1. Ta2W3 (space group Fmmm), +2% uniaxial strain along [100]: DFT-PBEsol lattice constant a 3.244 Å, unit-cell edge length b 4.529 Å, lattice constant c 22.46 Å, calculated density 18.39 g/cm^3, mean nearest-neighbour (NN) spacing 2.741 Å, d_min(Ta–first shell) 2.782 Å
2. Zr₃CN (space group R3c), (0001) plane strained biaxially by +2.4%: DFT-PBE lattice constant a 5.849 Å, lattice constant c 15.73 Å, calculated density 6.407 g/cm^3, mean nearest-neighbour (NN) spacing 2.308 Å, d_min(Zr–first shell) 2.301 Å, d_max from Zr to its first coordination shell 2.363 Å
3. Hf₅TiN₆ (space group P4/mmm): DFT-PBEsol lattice constant a 3.147 Å, lattice constant c 13.39 Å, calculated density 12.83 g/cm^3, mean nearest-neighbour (NN) spacing 2.194 Å, d_min(Hf–first shell) 2.139 Å, d_max from Hf to its first coordination shell 2.290 Å
4. Ge₂SiN₄ (space group Pm): DFT-PBEsol lattice constant a 7.904 Å, unit-cell edge length b 3.023 Å, lattice constant c 7.910 Å, calculated density 4.652 g/cm^3, mean nearest-neighbour (NN) spacing 1.785 Å, cell angle beta (conventional cell) 120.0 °
5. LiZn4PBi2 (space group P4/mmm), at 4.5 GPa: DFT-PBEsol lattice constant a 4.086 Å, lattice constant c 11.37 Å, calculated density 6.279 g/cm^3, mean nearest-neighbour (NN) spacing 2.505 Å, d_min(Zn–first shell) 2.477 Å, d_max from Zn to its first coordination shell 2.889 Å
6. Ag₂H₂PCl (space group Pm), (100) plane strained biaxially by -0.5%: PBE+D3(BJ) lattice constant a 3.769 Å, unit-cell edge length b 4.564 Å, lattice constant c 6.183 Å, calculated density 4.535 g/cm^3, mean nearest-neighbour (NN) spacing 1.679 Å, d_min(Cl–first shell) 1.409 Å
7. alpha2-Ti₃Al, [0001] axis strained uniaxially by +0.5%: DFT (r2SCAN) lattice constant a 5.745 Å, lattice constant c 4.649 Å, calculated density 4.264 g/cm^3, mean nearest-neighbour (NN) spacing 2.816 Å, d_min(Ti–first shell) 2.810 Å, d_max from Ti to its first coordination shell 2.934 Å [experiment: unstrained Ti3Al (P63/mmc): density 4.2 g/cm³; unstrained Ti3Al (α2, D0_19, P63/mmc): a = 5.765, c = 4.625 Å (at 25 at.% Al)]
8. CrPbP (space group P2₁/c): DFT-PBE lattice constant a 6.151 Å, unit-cell edge length b 6.200 Å, lattice constant c 7.027 Å, cell angle beta (conventional cell) 113.5 °
9. 2H-NbS₂, at p = 8 GPa: PBE+D3(BJ) lattice constant a 3.228 Å, lattice constant c 11.19 Å, calculated density 5.166 g/cm^3, mean nearest-neighbour (NN) spacing 2.434 Å, d_min(S–first shell) 2.434 Å, d_max from S to its first coordination shell 2.434 Å [experiment: NbS2 (2H, P63/mmc) at ambient pressure: a = 3.31 Å; NbS2 (hexagonal, P63/mmc) at ambient pressure: density 4.41 g/cm³]
10. PbSnBi₂ (space group R3m), at p = 4 GPa: DFT (LDA) lattice constant a 4.129 Å, calculated density 10.68 g/cm^3, mean nearest-neighbour (NN) spacing 3.059 Å, d_min(Bi–first shell) 3.050 Å, d_max from Bi to its first coordination shell 3.150 Å, (V − V_0)/V_0 -6.922 %
11. NaCuB₂Te₄ (space group I422): DFT-PBEsol lattice constant a 7.556 Å, lattice constant c 5.987 Å, calculated density 6.010 g/cm^3, mean nearest-neighbour (NN) spacing 2.459 Å, d_min(Te–first shell) 2.280 Å, d_max from Te to its first coordination shell 2.280 Å
12. Al4PAs3 (space group Amm2): DFT-PBEsol lattice constant a 3.978 Å, unit-cell edge length b 7.952 Å, lattice constant c 11.24 Å, calculated density 3.398 g/cm^3, mean nearest-neighbour (NN) spacing 2.416 Å
13. AuZnP₃ (space group C2/m), [100] axis strained uniaxially by +1.5%: DFT-PBEsol lattice constant a 6.054 Å, unit-cell edge length b 14.72 Å, lattice constant c 4.612 Å, calculated density 6.536 g/cm^3, mean nearest-neighbour (NN) spacing 2.287 Å, d_min(Au–first shell) 2.329 Å
14. Mn₂PtNi₅ (space group P4/mmm): DFT-PBEsol lattice constant a 5.071 Å, lattice constant c 3.571 Å, calculated density 10.82 g/cm^3, mean nearest-neighbour (NN) spacing 2.494 Å
15. MnVO₄ (space group P2₁/c), (010) plane strained biaxially by +0.8%: DFT-PBE lattice constant a 5.403 Å, unit-cell edge length b 4.494 Å, lattice constant c 5.440 Å, calculated density 4.718 g/cm^3, mean nearest-neighbour (NN) spacing 1.898 Å, d_min(O–first shell) 1.879 Å
16. Ga₄NAs₃ (space group R3m): DFT-PBE lattice constant a 3.884 Å, lattice constant c 38.04 Å, calculated density 5.189 g/cm^3, mean nearest-neighbour (NN) spacing 2.293 Å
17. Al₃P₂As (space group P3m1), [11̄00] axis strained uniaxially by -0.75%: DFT-PBE lattice constant a 3.918 Å, lattice constant c 19.43 Å, calculated density 2.786 g/cm^3, mean nearest-neighbour (NN) spacing 2.404 Å, d_min(As–first shell) 2.432 Å, d_max from As to its first coordination shell 2.482 Å
18. RuV₂WO₁₀ (space group Pmn2₁): DFT (r2SCAN) lattice constant a 5.470 Å, unit-cell edge length b 11.64 Å, lattice constant c 6.788 Å, calculated density 4.201 g/cm^3, mean nearest-neighbour (NN) spacing 1.752 Å, d_min(Ru–first shell) 1.762 Å
19. GeSb₂Se₂Te₂, two-dimensional crystal: rVV10 lattice constant a 4.176 Å, mean nearest-neighbour (NN) spacing 2.908 Å, thickness between the outermost atoms 11.02 Å
20. HfMnPt (space group P6̄2c): DFT-PBE lattice constant a 7.136 Å, lattice constant c 7.086 Å
21. Ag₂Cu₂Al₃ (space group I4mm), (001) plane strained biaxially by -0.5%: DFT (r2SCAN) lattice constant a 3.160 Å, lattice constant c 20.33 Å, calculated density 6.933 g/cm^3, mean nearest-neighbour (NN) spacing 2.588 Å, d_min(Cu–first shell) 2.503 Å, d_max from Cu to its first coordination shell 2.811 Å
22. HgZn2SeTe2 (space group P3m1), at 6 GPa: DFT-PBEsol lattice constant a 4.145 Å, lattice constant c 10.33 Å, calculated density 7.189 g/cm^3, mean nearest-neighbour (NN) spacing 2.514 Å, d_min(Hg–first shell) 2.551 Å, d_max from Hg to its first coordination shell 2.698 Å
23. ordered Ga₀.₂₅Al₀.₇₅P₀.₅Sb₀.₅ (space group P4̄m2), (001) plane strained biaxially by +1%: DFT-PBE lattice constant a 4.193 Å, lattice constant c 11.53 Å, calculated density 3.737 g/cm^3, mean nearest-neighbour (NN) spacing 2.521 Å, d_min(Al–first shell) 2.447 Å, d_max from Al to its first coordination shell 2.650 Å
24. PdNiSi₂ (space group Pmn2₁), [010] axis strained uniaxially by -4.5%: DFT-PBE lattice constant a 3.516 Å, unit-cell edge length b 5.191 Å, lattice constant c 5.922 Å, calculated density 6.800 g/cm^3, mean nearest-neighbour (NN) spacing 2.353 Å, d_min(Ni–first shell) 2.369 Å
25. Na2VAlO4 (space group C2/m), spins ferromagnetic: DFT-PBE lattice constant a 10.89 Å, unit-cell edge length b 2.915 Å, lattice constant c 5.217 Å, calculated density 3.816 g/cm^3, mean nearest-neighbour (NN) spacing 2.072 Å, cell angle beta (conventional cell) 99.27 °
26. TaNb₂N₃ (space group P6̄m2): DFT-PBEsol lattice constant a 2.931 Å, lattice constant c 8.587 Å, calculated density 10.62 g/cm^3, mean nearest-neighbour (NN) spacing 2.214 Å
27. η-AuSn₄ (space group Ccce), (010) plane strained biaxially by +0.75%: DFT (r2SCAN) lattice constant a 6.541 Å, unit-cell edge length b 11.93 Å, lattice constant c 6.584 Å, calculated density 8.686 g/cm^3, mean nearest-neighbour (NN) spacing 2.901 Å, d_min(Sn–first shell) 2.901 Å [experiment: AuSn4 (Ccce): a = 6.516 Å (298 K, Bond X-ray diffractometry, on the paper's own axes); unstrained AuSn4 (η, PtSn4 type, Aea2): density 9.2 g/cm³]
28. Li₂O (space group Fm3̄m), (111) plane strained biaxially by -1%: DFT (r2SCAN) lattice constant a 4.547 Å, calculated density 2.111 g/cm^3, mean nearest-neighbour (NN) spacing 1.964 Å, d_min(O–first shell) 1.964 Å, d_max from O to its first coordination shell 1.985 Å, out-of-plane strain ε_⊥ for the (111) orientation 0.895 % [experiment: unstrained Li2O (cubic, Fm-3m): density 2.02 g/cm³ (298 K); unstrained Li2O (fluorite, Fm-3m): a = 4.62 Å (X-ray diffraction)]
29. AuBr, two-dimensional crystal: DFT-PBE lattice constant a 6.030 Å, thickness between the outermost atoms 3.997 Å
30. In₂GaP₃ (space group P3m1): DFT-PBEsol lattice constant a 4.053 Å, lattice constant c 9.958 Å, calculated density 4.599 g/cm^3, mean nearest-neighbour (NN) spacing 2.447 Å, d_min(Ga–first shell) 2.351 Å, d_max from Ga to its first coordination shell 2.444 Å
31. Sn3PbO4, sheet: DFT-PBEsol lattice constant a 5.406 Å, mean nearest-neighbour (NN) spacing 2.221 Å, thickness between the outermost atoms 2.441 Å, d_min(Pb–first shell) 2.327 Å, d_max from Pb to its first coordination shell 2.327 Å
32. ZrFeP (space group Pnma): DFT-PBE lattice constant a 6.320 Å, unit-cell edge length b 3.755 Å, lattice constant c 7.067 Å